formula	symmetry	system	theory	remark	result	measured
ordered Hg0.25Zn0.75Se0.25S0.25Te0.5	Cm, #8	-	LDA	-	directionally averaged hole effective mass (harmonic mean) 0.125 m_0	-
Ga3P2As	P3m1, #156	-	MACE-MPA-0 (machine-learned potential)	-	mean atomic volume 21.8 Å³/atom	-
Ba2CuO2Te	P4/mmm	-	rev-vdW-DF2	-	mean atomic volume 22.7 Å³/atom	-
Y2ScAlO6	P-6m2, #187	-0.5% biaxial strain in the (0001) plane	PBEsol	-	lattice parameter a 3.492 Å; cell parameter along the c axis 11.78 Å; volumetric mass density 4.617 g/cc; mean NN distance 2.005 Å; min. Sc–1NN distance 2.016 Å; longest Sc bond length in the first coordination shell 2.060 Å	-
TiSi2C2Sn	P3m1, #156	-	rSCAN	-	density of states N(E) averaged over approximately EF ± 0.2 eV 0.341 states/eV per atom; maximum local spin moment 0.262 Bohr magnetons	-
ordered Sc0.5In0.5N	P4/mmm, #123	-	LDA	-	elastic modulus C13 135.7 GPa; elastic modulus C33 335.9 GPa; elastic modulus C44 133.7 GPa	-
Cd3STe2	Cm, #8	-2.4% biaxial strain in the (001) plane	PBE	-	computed Eg (direct) 0.210 eV	-
Li2Ge5	P4/mbm, #127	-	PET-OMAD-S (machine-learned potential)	-	elastic modulus C44 39.96 GPa; isotropic Poisson ratio (VRH) 0.288; longitudinal sound velocity vl (polycrystalline) 4.215 km/s; aggregate shear-wave velocity VS 2.301 km/s; θD^el 301.2 K	-
Mo2SSe3	-	sheet, +2% uniaxial strain in its plane, at right angles to a shortest lattice vector, other dimensions held	HSEsol	-	computed bandgap 2.02 eV	-
ordered GeS0.25Se0.25Te0.5	Pm, #6	-	rev-vdW-DF2	-	heat of formation -0.17 eV per atom	-
Na2NiO2	Immm, #71	+2% uniaxial strain along [100]	r2SCAN	-	lowest zone-centre optic mode frequency (negative when imaginary) 149.2 cm-1	-
TaSn4S10	P-3m1	-	rVV10	-	heat of formation -0.60 eV per atom	-
GaBO2S	Ima2, #46	-	PBE+D3(BJ)	doubtful: it includes the strain energy of another functional's geometry	heat of formation -1.52 eV per atom	-
1T-NbTe2	P-3m1, #164	+3.38% shear strain between [1-100] and [0001]	PBE+D3(BJ)	-	lowest zone-centre optic mode frequency (negative when imaginary) 109.7 cm-1	-
VCoSi	F-43m	+3% uniaxial strain along [001]	PBEsol	-	computed bandgap 0.45 eV	-
ZrN	P6_3/mmc, #194	+1% uniaxial strain along [0001], other dimensions held	SevenNet-0 (machine-learned potential)	without LO-TO splitting	ω_max(Γ) 366 cm-1	-
Co2PdSi6	I4/mmm, #139	-	SevenNet-0 (machine-learned potential)	-	modulus of rigidity (Hill average) 15.00 GPa; Young's modulus (Voigt–Reuss–Hill average) 43.35 GPa; elastic modulus C11 160.5 GPa; elastic modulus C12 116.5 GPa; elastic modulus C13 120.2 GPa; elastic modulus C33 148.0 GPa	-
ordered Mg0.625Hg0.375S0.5Se0.5	R3m, #160	+1.5% biaxial strain in the (0001) plane	PBE	-	out-of-plane strain normal to (0001) -1.171 %	-
ordered Ge0.2Si0.8C	I-4m2, #119	on the lattice of PbSi4C5	PBEsol	-	elastic modulus C33 309.7 GPa; elastic modulus C44 192.5 GPa; isotropic Poisson ratio (VRH) 0.101; longitudinal sound velocity vl (polycrystalline) 10.13 km/s; aggregate shear-wave velocity VS 6.749 km/s; θD^el 969.7 K	-
LiCaSn2	F-43m	-	PBE	-	mean atomic volume 26.9 Å³/atom	-
La2RhZn	P4/mmm	-	PBE	-	mean atomic volume 24.9 Å³/atom	-
TeO2	P43212	-1.6% biaxial strain in the (001) plane	PBE	-	static k value 23.6	unstrained TeO2 (P41212): static permittivity 23.4 (single crystal, 298 K)
Ag5SnPbO6	P312, #149	-	PBE	-	computed bandgap 0.00 eV	-
Ba2SrTi3O9	Cmmm, #65	at 20 GPa	MACE-MPA-0 (machine-learned potential)	-	mean atomic volume 11.7 Å³/atom	-
ordered In0.5Al0.5GaAsBi	Pm, #6	-	LDA	-	heat of formation -0.12 eV per atom	-
Pb2MgS2Se	P3m1, #156	-	HSEsol	-	computed bandgap 0.81 eV	-
wurtzite GaP	P63mc	-	LDA	-	θD^el 443.3 K	GaP (zincblende, F-43m): Debye temperature 460 K (300 K)
rock-salt AlN	-	on the lattice of TiN	PBEsol	-	bulk modulus B0 161 GPa	unstrained AlN (Fm-3m): bulk modulus 304 GPa (shock compression equation of state)
Bi2SbSe3	P3m1, #156	-	PBE+D3(BJ)	-	volumetric mass density 7.590 g/cc; mean NN distance 2.906 Å; lattice parameter a 4.174 Å; cell parameter along the c axis 22.52 Å; mean first-shell distance ⟨R⟩ for the Se site 2.999 Å	-
MnFePdNi5	Immm, #71	-	MACE-MPA-0 (machine-learned potential)	-	modulus of rigidity (Hill average) 93.42 GPa; Young's modulus (Voigt–Reuss–Hill average) 241.4 GPa; isotropic Poisson ratio (VRH) 0.292; longitudinal sound velocity vl (polycrystalline) 5.990 km/s; aggregate shear-wave velocity VS 3.247 km/s; θD^el 471.6 K	-
Hf4ZrNbN6	P3m1	-1.5% biaxial strain in the (0001) plane	PBE	-	mean atomic volume 11.4 Å³/atom	-
RuPd	Pm-3m, #221	-	PBEsol	-	density of states N(E) averaged over approximately EF ± 0.2 eV 1.107 states/eV per atom; mean Fermi speed 4.744 10⁵ m/s	-